DFT results

barium aluminum tantalate (Ba$_2$AlTaO$_6$) [No. 225], C2/m before relaxation / MACE-MPA-0 (machine-learned potential) / bulk modulus: 160 GPa
rock salt tin(II) sulfide / WC / bulk modulus: 64 GPa [measured: SnS (gamma): bulk modulus = 86 GPa]
rock-salt RbF [Fm-3m] / SevenNet-0 (machine-learned potential) / bulk modulus: 25 GPa [measured: bulk modulus = 26.68 GPa (rocksalt, 298 K, isothermal, from compiled elastic constants)]
CrLiPO$_4$ [No. 82] / PET-OMat-S (machine-learned potential) / bulk modulus: 60 GPa
Mn$_3$PdCo$_3$ [No. 146] / PET-OMat-S (machine-learned potential) / bulk modulus: 45 GPa
Hg$_5$SeTe$_4$ [No. 139] / PET-OMAD-S (machine-learned potential) / bulk modulus: 53 GPa
AlGa$_2$ScN$_4$ [No. 156] / PET-OMAD-S (machine-learned potential) / bulk modulus: 172 GPa
Zn$_3$S$_2$Te [No. 156] / Stillinger-Weber (force field) / bulk modulus: 106 GPa
NbTiBa$_2$O$_6$ [No. 123] / MACE-MPA-0 (machine-learned potential) / bulk modulus: 158 GPa
Co [Fm-3m] / PBEsol / bulk modulus: 244 GPa [measured: bulk modulus = 182 GPa (300 K)]
GaIn$_3$S$_4$ [No. 156] / PET-OMat-S+D3(BJ) (machine-learned potential) / bulk modulus: 30 GPa
CoNiPtSi6 [Imm2] / MACE-MPA-0 (machine-learned potential) / bulk modulus: 154 GPa
Cd3SSeTe [P3m1], on the lattice of Hg3SSeTe / SevenNet-0 (machine-learned potential) / bulk modulus: 35 GPa
TaNbO4 [P21/c] / SevenNet-0 (machine-learned potential) / bulk modulus: 213 GPa
Ti6AlN7 [C2/m] / PBE / bulk modulus: 271 GPa
NaInO [No. 123] / SevenNet-l3i5 (machine-learned potential) / bulk modulus: 37 GPa